Crystal	Space group	Case	experiment	Theory	Remark	Result
rock salt NSc	Fm-3m	shear strain of +1.12% between the [110] and [001] directions	NSc (Fm-3m): highest zone-centre phonon 340.7 cm⁻¹ (film, spectroscopic ellipsometry)	r2SCAN meta-GGA	without LO-TO splitting	highest zone-center phonon frequency 307 cm⁻¹
AuCsSe	Cmcm	biaxially strained by +0.75% in the (001) plane	unstrained AuCsSe (Cmcm): volume 35.34 Å³/atom (diffraction)	DFT (PBEsol)	-	volume 35.7 Å³ per atom
BrLi4N	P-43m	-	-	DFT (PBEsol)	doubtful	mean electronic relative permittivity 5.449; long-wavelength refractive index (mean over directions) 2.334
ordered Hf0.25Zr0.5Ti0.25O2	C222	-	-	PET-OMat-S (machine-learned potential)	without LO-TO splitting	highest zone-center phonon frequency 791 cm⁻¹
ordered In0.25Ga0.75N	P6_3mc	shear strain of +1.12% between the [1-100] and [0001] directions	In0.25Ga0.75N (alloy, P63mc): band gap 2.55 eV (film, 105 nm, 295 K, optical transmission)	DFT-LDA	-	calculated smallest direct gap 1.168 eV
SSeTeZn3	P3m1	biaxially strained by -0.75% in the (0001) plane	-	DFT (PBE)	doubtful: the gap is so narrow that the bands may be inverted	mean electron effective mass 0.09 electron masses
ordered HfS0.4Se1.6	P-3m1	P-3m1-type order, 20% pairs of dissimilar atoms	-	HSE06@PBE	-	calculated smallest direct gap 2.140 eV
ordered Hg0.5Zn0.5Se	R3m	-	-	optB86b-vdW	-	calculated band gap 0.00 eV
ordered Hf0.25Zr0.5Ti0.25Si	Pm	biaxially strained by -1% in the (001) plane	-	r2SCAN meta-GGA	-	longest distance from Zr to its first shell of neighbours 2.945 Å; strain normal to the (001) plane 0.520 %
Lu2CoGe2	C2/m	-	-	DFT (PBE)	-	volume 18.7 Å³ per atom
AlGaO3	R3c	-	-	DFT (PBE)	-	lattice constant a 4.937 Å; lattice constant c 13.34 Å; density 5.120 g/cm³; mean distance to the nearest neighbour 1.901 Å; shortest distance from Ga to its first shell of neighbours 1.937 Å; longest distance from Ga to its first shell of neighbours 2.118 Å
O6SeW	P4/mmm	-	-	DFT (PBEsol)	-	density 5.689 g/cm³; mean distance to the nearest neighbour 1.856 Å; lattice constant a 3.758 Å; lattice constant c 7.417 Å; mean distance from the Se site to its 6 nearest neighbours 1.858 Å